{"compound": "IF5", "space_group": "Cmc21", "system": "+2% biaxial strain in the (001) plane", "lab value": "unstrained IF5 (C2/c): volume 15.91 Å³/atom (diffraction)", "method": "DFT-LDA", "V/N [Å³ per atom]": 14.3}
{"compound": "1T-HfS2", "space_group": "P-3m1", "system": "+2% uniaxial strain along [0001]", "method": "CHGNet 0.3.0+D3(BJ) (machine-learned potential)", "V/N [Å³ per atom]": 22.1}
{"compound": "RuCoNi2Si8", "space_group": "R-3m", "system": "at 3 GPa", "method": "GGA-PBEsol", "electronic DOS in a window of about ±0.4 eV centered on the Fermi energy [states/eV per atom]": 0.263}
{"compound": "TiCoIrPt", "space_group": "P4222", "method": "r2SCAN+rVV10", "magnetization M [μ_B/atom]": 0.46}
{"compound": "W2Ag4CuNi", "space_group": "P4/nmm", "method": "r²SCAN", "electronic DOS in a window of about ±0.4 eV centered on the Fermi energy [states/eV per atom]": 0.976}
{"compound": "Au2SiSe3", "space_group": "Cmc21", "method": "EV93", "effective mass of electrons [m₀]": 0.49}
{"compound": "CsRbCu2F6", "space_group": "I422", "system": "at 4 GPa", "method": "MACE-MPA-0 (machine-learned potential)", "V/N [Å³ per atom]": 14.6}
{"compound": "V6TeSe", "space_group": "R-3", "method": "r²SCAN", "lattice parameter a [angstrom]": 6.788, "c lattice constant [angstrom]": 8.313, "theoretical density [g/cm³]": 7.691, "average nearest-neighbor distance [angstrom]": 2.434}
{"compound": "DyCuPb", "space_group": "F-43m", "method": "GGA-PBEsol", "magnetization M [μ_B/atom]": 1.61}
{"compound": "K2Au", "space_group": "P6/mmm", "method": "AM05", "bulk modulus B [GPa]": 16}
{"compound": "YP", "space_group": "Pm-3m", "method": "HSE", "electronic DOS in a window of about ±0.2 eV centered on the Fermi energy [states/eV per atom]": 0.232}
{"compound": "PdSn", "space_group": "Pnma", "lab value": "volume 18.74 Å³/atom (diffraction)", "method": "r²SCAN", "V/N [Å³ per atom]": 19.5}
{"compound": "Sr3NiSb2O9", "space_group": "P-3m1", "method": "GGA-PBEsol", "heat of formation [eV atom⁻¹]": -2.08}
{"compound": "CoPd2Sb8", "space_group": "P-1", "method": "HSE", "remark": "doubtful: it includes the strain energy of another functional's geometry", "heat of formation [eV atom⁻¹]": -0.14}
{"compound": "Y6C2N", "space_group": "C2/m", "system": "-1.5% biaxial strain in the (010) plane", "method": "SevenNet-l3i5 (machine-learned potential)", "strain energy per atom [meV/atom]": 4.482, "average in-plane stress (σ_xx + σ_yy)/2 (tensile > 0) [GPa]": -2.160}
{"compound": "PtFe2Ni5", "space_group": "Cmmm", "method": "PBEsol+DMFT", "largest screened d-shell local moment in the paramagnetic phase [μB]": 2.585, "largest equal-time local magnetic moment of any d shell [μB]": 2.791}